First-principles data

compound; symmetry; system; theory; remark; result; expt.
Ge2Sb2Te5; #2; -; DFT (PBEsol); -; calculated bandgap energy 0.00 eV; Ge2Sb2Te5 (amorphous): optical gap = 0.7 eV (approximate)
Li8PbO6; #148; -1.6% uniaxial strain along [0001]; DFT (PBEsol); -; calculated direct band gap 2.707 eV; -
SbGa7PAs7; #8; -; MACE-MPA-0 (machine-learned potential); -; volume per atom 24.2 Å^3/atom; -
ordered MoS0.5Se1.5; #156; +3.6% uniaxial strain along [0001]; GFN1-xTB (tight binding); doubtful: it relaxed to a cell whose proportions differ from the given one's by over 8%; calculated bandgap energy 0.39 eV; -
wurtzite SiGe; P63mc; -3% uniaxial strain along [11-20]; DFT (PBE); -; min. optical phonon freq. at Γ (imag. as negative) 70.01 cm^-1; -
Hf3Zr2C2N3; R3m; -; PET-OMAD-S (machine-learned potential); -; volume per atom 11.9 Å^3/atom; -
Hf4N3; I4/mmm; -1% biaxial strain in the (001) plane; DFT (r2SCAN); -; strain along the (001) plane normal 0.701 %; -
InGaAl2O6; Cm; +1.5% shear strain between [001] and [010]; DFT (PBEsol); -; "hole effective mass (harmonic mean over directions) 3.967 m_e; ΔE vs. the undeformed cell 0.259 meV per atom; shearing stress 0.498 GPa"; -
Sr2HfTaO6; #87; -; DFT (LDA); doubtful: it includes the strain energy of another functional's geometry; formation energy -3.53 eV atom⁻¹; -
wolframite-type MgWO4; #13; +1.6% biaxial strain in the (100) plane, other dimensions held; DFT (PBEsol); -; electron band mass 2.39 m_e; -
Ba2LaNbO6; P4/mmm; at 7.5 GPa; SevenNet-0 (machine-learned potential); -; volume per atom 16.0 Å^3/atom; Ba2LaNbO6 (C2/m) at ambient pressure: volume = 15.61 Å³/atom (300 K, diffraction)
WSSe; -; freestanding sheet, +1% biaxial strain in its plane; hybrid DFT (HSE06); doubtful; electron affinity (EA) 4.02 eV; -
Co2GaSn; P4/mmm; at 6 GPa; DFT (LDA); doubtful: the average over energy may be far from the value at the Fermi level itself, and can even change the other way; "near-Fermi-level density of states (DOS, window half-width ≈ 0.2 eV) 0.465 states/eV per atom; spin polarization near EF 12.24 %"; -
ordered Sn0.5Si0.5O2; #3; -; PBEsol+D3; -; calculated direct band gap 2.119 eV; -
Cd3PBi; Cmme; -; DFT (PBE); -; calculated bandgap energy 0.00 eV; -
ZnIn2Se4; #5; -; DFT (PBEsol); -; "unit-cell edge length a 8.018 Å; lattice parameter b 11.47 Å; unit-cell parameter c 5.672 Å; ρ 5.497 g/cc; mean nearest-neighbour distance 2.499 Å"; ZnIn2Se4 (defect chalcopyrite, I-4): density = 5.44 g/cm³
beta-Mg2Si; -; -; GW (G0W0 from PBE); -; calculated bandgap energy 0.54 eV; band gap = 0.77 eV (antifluorite, 0 K)
Sn2CGe; #156; +2% uniaxial strain along [0001]; DFT (PBEsol); -; calculated bandgap energy 0.00 eV; -
Zr2N2ClBr; Pmm2; -0.8% biaxial strain in the (001) plane; MACE-MPA-0+D3(BJ) (machine-learned potential); -; volume per atom 20.5 Å^3/atom; -
ordered LiTa0.5Nb0.5O3; #148; -2.4% uniaxial strain along [0001]; rSCAN; -; electron band mass 0.65 m_e; -
ordered Ge0.3Si0.7; #44; -; PET-OMAD-S (machine-learned potential); -; "G_VRH 47.28 GPa; polycrystalline Young's modulus (Hill) 118.8 GPa; Poisson's ratio νH in the Hill approximation 0.256; empirically estimated Vickers hardness 7.139 GPa; polycrystalline longitudinal sound velocity 6.586 km/s; aggregate shear-wave velocity VS 3.772 km/s"; -
Ti3Nb2Ru5; #10; +0.8% uniaxial strain along [100]; SCAN; -; near-Fermi-level density of states (DOS, window half-width ≈ 0.2 eV) 0.634 states/eV per atom; -
Ti4GaC2Bi; #187; +1.5% uniaxial strain along [0001], other dimensions held; DFT (PBE); -; "near-Fermi-level density of states (DOS, window half-width ≈ 0.2 eV) 0.493 states/eV per atom; ΔE vs. the undeformed cell 2.221 meV per atom; tension-positive uniaxial stress 3.031 GPa"; -
Cd5HgS2Se4; #156; +2.4% biaxial strain in the (0001) plane, other dimensions held; Stillinger-Weber (force field); -; "ΔE vs. the undeformed cell 12.86 meV per atom; mean in-plane normal stress in the tension-positive convention 3.066 GPa"; -
WCrO6; #123; -; DFT (r2SCAN); -; calculated bandgap energy 0.00 eV; -
Ru2RhNiAl4; #166; -; DFT (PBEsol); -; calculated bandgap energy 0.00 eV; -
Cu2O; Pn-3m; -1.5% biaxial strain in the (001) plane; GW (G0W0 from PBE); -; calculated bandgap energy 1.00 eV; unstrained Cu2O (Pn-3m): band gap = 2.17 eV (300 K, direct)
CSi3O8; R3m; -; DFT (PBEsol); -; electron band mass 0.61 m_e; -
BaTiSe2H2; #25; -; hybrid DFT (HSE06); -; calculated direct band gap 1.186 eV; -
BAlN2; #115; -; DFT (PBEsol); -; "min. optical phonon freq. at Γ (imag. as negative) 423.4 cm^-1; mean high-frequency relative permittivity 4.864; mean long-wavelength refractive index 2.205; signed birefringence (nε − nω) 0.007"; -
η-AuSn4; #68; -; PET-MAD-S 1.6 (machine-learned potential); -; formation energy 0.03 eV atom⁻¹; AuSn4 (η, Aea2): formation enthalpy = -0.0802 eV/atom (273 K)
ordered Zr0.25Ti0.75Si0.75Ge0.25; #6; -; r²SCAN+rVV10; doubtful: it includes the strain energy of another functional's geometry; formation energy -0.80 eV atom⁻¹; -